Within MACE-MPA-0 (machine-learned potential), hafnium niobium oxide (HfNbO4) (P4/mmm, no. 123) is found to have a G_H of 92.86 GPa, a VRH Young's modulus of 250.2 GPa, a second-order elastic constant C11 of 400.1 GPa, a second-order elastic constant C12 of 290.2 GPa, a second-order elastic constant C13 of 135.1 GPa and a second-order elastic constant C33 of 535.4 GPa. Within PBEsol, the Pd-Ni compound PdNi (R-3m, no. 166) is found to have a DOS within ~0.4 eV of E_F of 1.468 states/eV per atom, a near-E_F spin polarization of -60.27 % and a maximum atom-resolved spin moment of 0.818 Bohr magnetons. Within MEAM (force field), hcp Li (P63/mmc) (-1% uniaxial strain along [11-20]) (remark: without LO-TO splitting) is found to have a highest optical phonon frequency at Γ of 253 1/cm. Within PBE, Cl2NbS2 (C2/m, no. 12) is found to have a harmonic average of the effective mass of holes over crystal directions of 2.275 m0. omega-tungsten diboride was studied in LDA, where its V/N equals 8.9 Å^3/atom. As measured, it has a volume of 8.91 Å³/atom (diffraction). Within r²SCAN, bismuth scandate (R-3c, no. 167) (remark: without LO-TO splitting) is found to have a highest optical phonon frequency at Γ of 679 1/cm. Within r²SCAN, stishovite (silicon dioxide) (P4_2/mnm, no. 136) (at 5 gigapascals) is found to have a bulk modulus B of 335 GPa. When SiO2 (stishovite, P42/mnm) at ambient pressure is measured, the bulk modulus is 314 GPa. Within HSE06, BiHfLiO6Pb (F-43m, no. 216) (at 9 gigapascals) is found to have a computed lowest direct bandgap of 2.356 eV. platinum zinc silicide (Pt5ZnSi) (P4/mmm, no. 123) was studied in MACE-MPA-0 (machine-learned potential), where its second-order elastic constant C44 equals 64.16 GPa, its ν_H equals 0.348, its isotropic aggregate V_P equals 4.137 km/s, its v_t (polycrystal) equals 1.997 km/s and its θ_D from elastic constants equals 268.6 K. platinum nickel germanide (PtNi3Ge4) (P4/mmm, no. 123) (at 15 gigapascals) was studied in RPBE, where its DOS within ~0.2 eV of E_F equals 0.513 states/eV per atom. Within PBE, the Y-Pt-Cu compound YPtCu4 (F-43m, no. 216) is found to have a heat of formation of -0.40 eV per atom. Within PW91, TaCrN2 (Imm2) is found to have a total magnetic moment per atom of 0.21 μB/atom. Within MACE-MPA-0 (machine-learned potential), titanium niobium tantalum carbide (TiNb2TaC4) (P2/m, no. 10) ([100] axis strained uniaxially by +4.5%) is found to have a V/N of 11.3 Å^3/atom. WMo2ReS8 (P3m1) (-2% biaxial strain in the (0001) plane) was studied in PBE+D3(BJ), where its unit-cell parameter a equals 3.086 Å, its c-axis length equals 24.30 Å, its mass density equals 6.782 g cm⁻³, its mean NN distance equals 2.393 Å, its d_min(Re–first shell) equals 2.400 Å and its first-shell Re bond distance (max.) equals 2.402 Å. Within PBE+D3(BJ), RbAgBr2 (P-3m1) is found to have a CBM effective mass of 0.29 m0. AsIMg2 (R3m, no. 160) ([11-20] axis strained uniaxially by -1.5%) was studied in MACE-MPA-0 (machine-learned potential), where its V/N equals 32.0 Å^3/atom.